Simulation summary

V<sub>4</sub>W (R-3m, #166), (11-20) facet, 8.5 Å slab / mTASK / average DOS within approximately ±0.2 eV of the Fermi level 1.143 states/eV per atom
Ti<sub>6</sub>Rh<sub>7</sub>Al<sub>16</sub> (Fm-3m, #225), neutral rhodium on the titanium site (Rh<sub>Ti</sub>), 29-atom supercell, referenced to the pure elements / rev-vdW-DF2 / ΔE<sub>f</sub> -0.2 eV
Co<sub>2</sub>NiAl<sub>3</sub> (P4/mmm, #123), neutral nitrogen interstitial defect (N<sub>i</sub>), 24 atoms per supercell / r2SCAN / average DOS within approximately ±0.4 eV of the Fermi level 0.448 states/eV per atom
Cu<sub>2</sub>SnS<sub>3</sub> (Cmc2<sub>1</sub>, #36) / PBEsol / volume per atom 20 Å³ per atom [experiment: Cu2SnS3 (Cc): volume 20.06 Å³/atom (293 K, diffraction)]
Y<sub>6</sub>InTe<sub>5</sub> (C2/m, #12), neutral tellurium vacancy (V<sub>Te</sub>) (site 1 of 3), 36-atom supercell, referenced to the pure elements / SevenNet-l3i5 (machine-learned potential) / ΔE<sub>f</sub> 3.5 eV
ordered Pt<sub>5</sub>In<sub>2.5</sub>Ga<sub>0.5</sub> (P2/m, #10) / PBEsol / bulk modulus 194 GPa
BaRuIrGe<sub>2</sub> (I-4m2, #119), (100) facet, 8.5 Å slab / PET-OMat-S (machine-learned potential) / specific surface energy 1.2 J/m2
NbAu<sub>2</sub> (Cmcm, #63), lithium substitutional on gold (Li<sub>Au</sub>), 1 in every 24 substituted / r2SCAN+SOC (remark: doubtful: it includes the strain energy of another functional's geometry) / ΔE<sub>sub</sub> 0.2 eV
Cu<sub>2</sub>ZnGeTe<sub>4</sub> (I-42m, #121), vanadium substitutional on zinc, 1 in every 5 substituted / r2SCAN (remark: doubtful: the moment doesn't fit the electron count, so bands are partly filled on this k-mesh) / net spin magnetic moment per cell 2.25 μB / largest on-site spin moment 2.342 μB
Al<sub>2</sub>NP (Pmc2<sub>1</sub>, #26), (110) facet, 15.1 Å slab / HLE17 / electron affinity (EA) 4.4 eV
Sc<sub>3</sub>Hf<sub>3</sub>MnTe<sub>2</sub> (P-62m, #189) / r2SCAN+rVV10 (remark: doubtful) / enthalpy of formation -0.6 eV/atom
Ti<sub>3</sub>C<sub>2</sub>As (P6<sub>3</sub>/mmc, #194), neutral arsenic interstitial (As<sub>i</sub>), 48-atom supercell, referenced to the pure elements / PBEsol / ΔE<sub>f</sub> 5.1 eV
PdGeS<sub>2</sub>Te (C2/m, #12) / LDA (remark: doubtful: it includes the strain energy of another functional's geometry) / enthalpy of formation -0.3 eV/atom
BeCd<sub>3</sub>S<sub>2</sub>Te<sub>2</sub> (R3m, #160), (11-20) facet, 8.4 Å slab / r2SCAN / electron affinity (EA) 3.8 eV
Pd<sub>4</sub>Cu<sub>3</sub>In<sub>2</sub> (C2/m, #12) / MACE-MPA-0 (machine-learned potential) / enthalpy of formation -0.3 eV/atom
Pt<sub>3</sub>Ga (I4/mcm, #140), (101) facet, 9.0 Å slab / r2SCAN+SOC / average DOS within approximately ±0.2 eV of the Fermi level 0.689 states/eV per atom